Simulation summary

[HSE06] O5S2 [P-1]: computed E_g = 6.30 eV
[DD-RSH-CAM with spin-orbit coupling] kyawthuite (BiSbO4) [C2/c]: computed E_g = 4.86 eV
[PBEsol] CdNSc3 [Pm-3m]: computed E_g = 0.00 eV
[HSE06] AuO4Re [Cmcm]: computed E_g = 3.14 eV
[HSE06] CaLi4S2Se [R-3m]: computed E_g = 3.93 eV
[HSE06] Br2FrH [C2/m]: computed E_g = 5.20 eV
[r2SCAN+U] Fe2Li3O5 [C2/m]: computed E_g = 0.30 eV
[r2SCAN] CaLa3P2Se2 [R-3m]: computed E_g = 0.00 eV
[HSE06] FeSeZr [F-43m]: computed E_g = 1.10 eV
[HSE06] BrLuS [Pmmn]: computed E_g = 3.84 eV
[r2SCAN] Ca2Pt2In [C2/c]: computed E_g = 0.00 eV
[r2SCAN+rVV10] shandite-type Ni3S2Sn2: computed E_g = 0.00 eV; vs experiment: band gap 0 eV (metallic, no gap)
[r2SCAN] Ba3CaMoO7 [P21/m]: computed E_g = 2.22 eV
[HSE06] AuLuO2 [R-3m]: computed E_g = 3.54 eV
[HSE06] AlCl4Tl [I41/a]: computed E_g = 5.79 eV
[r2SCAN] Ge2Ti2W [Pmc21]: computed E_g = 0.00 eV